Computed values

Compound  Space group  System  Theory  Remark  Result  measured
KCuHfS3  Cmcm  -  DFT-r2SCAN  -  a 3.725 Å; length of lattice vector b 14.11 Å; length of lattice vector c 9.748 Å  a = 3.717, b = 14.011, c = 9.766 Å (database listing of the structure in Z. Kristallogr. NCS 213, on the paper's own axes)
In2BaTe4  I422  -  DFT-HSE06  -  calculated VBM–CBM gap 1.6 eV  -
GaZn4Ca5(101) surface  P4/mmm  thickness t = 10.6 Å  vdW-DF  doubtful: it includes the strain energy of another functional's geometry  specific surface energy 1.0 J m-2  -
Ga12PdY4  Im-3m  neutral interstitial N atom, 34-site supercell  DFT-PBEsol  -  DOS near EF (about ±0.4 eV) 0.273 states/eV per atom  -